TlSe (I4/mcm): theory against experiment

### Formation energy
| source | value | notes |
|---|---|---|
| PET-OMAD-S (machine-learned potential) | -0.248 eV/atom | calculated |
| HSE06+D3 | -0.339 eV/atom | calculated |
| DFT (LDA) | -0.234 eV/atom | calculated |
| expt. | -61 kJ/mol, or -0.316 eV/atom | formation enthalpy, α, 298.15 K, electrochemical cell |
| expt. | -61.3 kJ/mol, or -0.318 eV/atom | formation enthalpy, 298 K |

### Lattice constant a
| source | value | notes |
|---|---|---|
| DFT (LDA) | 7.821 Å | calculated |
| expt. | 8.03 Å | tetragonal |

### Volume
| source | value | notes |
|---|---|---|
| DFT (LDA) | 26.08 Å³/atom | calculated |
| DFT-PBE | 30.75 Å³/atom | calculated |
| PET-OMAD-S (machine-learned potential) | 27.49 Å³/atom | calculated |
| HSE06+D3 | 26.93 Å³/atom | calculated |
| PET-OMat-S (machine-learned potential) | 30.37 Å³/atom | calculated |
| expt. | 28.02 Å³/atom | diffraction |

### Bulk modulus
| source | value | notes |
|---|---|---|
| DFT (LDA) | 34.96 GPa | calculated |
| expt. | 26.8 GPa | TlSe type (TlSe I), polycrystal, 298 K, high-pressure X-ray diffraction |

### Density
| source | value | notes |
|---|---|---|
| HSE06+D3 | 8.74 g/cm³ | calculated |
| DFT (LDA) | 8.934 g/cm³ | calculated |
| expt. | 8.15 g/cm³ | tetragonal |
| expt. | 8.2 g/cm³ | tetragonal |

### Band gap
| source | value | notes |
|---|---|---|
| DFT (LDA) | 0.00 eV | calculated |
| SCAN | 0.00 eV | calculated |
| HSE06+D3 | 0.32 eV | calculated |
| expt. | 0.74 eV | 298 K |
| expt. | 0.73 eV | tetragonal, single crystal, indirect, optical absorption |

### Direct gap
| source | value | notes |
|---|---|---|
| DFT-PBE | 0.69 eV | calculated |
| HSE06+D3 | 0.91 eV | calculated |
| expt. | 1.05 eV | smallest direct gap, along c, polarised optical measurement |

### Lattice constant c
| source | value | notes |
|---|---|---|
| DFT (LDA) | 6.888 Å | calculated |
| expt. | 7.01 Å | tetragonal |
| expt. | 7 Å | tetragonal, single crystal, X-ray diffraction |
| expt. | 7.014 Å | TlSe type (tI16) |
| expt. | 6.971 Å | diffraction |